Simulation summary

[GW (G0W0@PBE)] SnPtS4 (P-3m1), +1% biaxial strain in the (0001) plane: calculated Eg^dir = 1.861 eV
[PBEsol] fluorite-type SrCl2 (Fm-3m), +2.25% shear strain between [110] and [001]: calculated Eg^dir = 5.353 eV [lab value: unstrained SrCl2 (Fm-3m): band gap 7.5 eV (Cl K and L2)]